Calculated properties

1. orthorhombic Ba2Fe3O5 (space group Immm, orthorhombic): PBEsol+DMFT largest lasting moment of a d shell in the paramagnet 3.864 μB, largest instantaneous moment of a d shell 3.906 μB
2. Hf3TiFe8 (space group R3m), +1.5% biaxial strain in the (10-10) plane, other dimensions held: PBEsol (remark: doubtful) mean distance to the nearest neighbour 2.557 Å, shortest distance from Hf to its first shell of neighbours 2.813 Å, longest distance from Hf to its first shell of neighbours 3.030 Å
3. orthorhombic Hf3MoCo2Ge3 (space group Amm2, orthorhombic): HSE12s+SOC calculated band gap 0.00 eV
4. hexagonal yttrium sulfide fluoride: r2SCAN hole mass (harmonic mean over directions) 0.648 m_e
5. PdGa (space group Pnma): LDA density of states within about 0.4 eV of the Fermi level 0.348 states/eV per atom
6. tetragonal ordered Hg0.2Mg0.8O (space group I4/mmm, tetragonal): MACE-MPA-0 (machine-learned potential) bulk modulus 117 GPa
7. rhombohedral MnIr3O8 (space group R-3m, rhombohedral): r2SCAN+rVV10 (remark: doubtful) density of states within about 0.4 eV of the Fermi level 0.559 states/eV per atom, largest spin moment on one atom 3.176 μB
8. tetragonal BZO (BaZrO3) (space group I4/mcm, tetragonal), shear strain of +2.25% between the [100] and [001] directions: rigid-ion Morse (force field) (remark: doubtful) energy relative to the unstrained cell 1.934 meV/atom, shear stress 1.864 GPa
9. monoclinic C6H12 (space group P2_1/c, monoclinic): rVV10 volume 7.4 Å³ per atom [experiment: volume = 8.02 Å³/atom (110 K, diffraction)]
10. Rh3Ni7 (space group C2/m), +2% biaxial strain in the (100) plane: r2SCAN density of states within about 0.2 eV of the Fermi level 1.126 states/eV per atom, spin polarisation near the Fermi level -67.60 %, largest spin moment on one atom 0.929 μB
11. cubic Zr3Ge (space group Pm-3n, cubic), using the Nb3Ge cell parameters: WC density of states within about 0.2 eV of the Fermi level 1.182 states/eV per atom
12. rhombohedral BaIrCu2 (space group R-3m, rhombohedral): PBEsol energy of formation 0.00 eV per atom
13. monoclinic LaY3Ge2Mo2O16 (space group C2, monoclinic), ε_biax = +3% in the (010) plane, all other strains zero: r2SCAN (remark: doubtful) mean electron mass 3.01 electron masses
14. Rn (space group P63/mmc): rVV10 elastic constant C13 3.48 GPa, elastic constant C33 13.37 GPa, elastic constant C44 2.81 GPa, Poisson's ratio (Hill average) 0.291
15. orthorhombic Hf6Co4Cu5Au (space group Amm2, orthorhombic), under 16 GPa: WC density of states within about 0.4 eV of the Fermi level 0.695 states/eV per atom
16. C40 vanadium disilicide (space group P6_222, hexagonal), +2% [0001] uniaxial strain, lateral dimensions fixed: r2SCAN mean distance to the nearest neighbour 2.509 Å, shortest distance from V to its first shell of neighbours 2.525 Å, longest distance from V to its first shell of neighbours 2.649 Å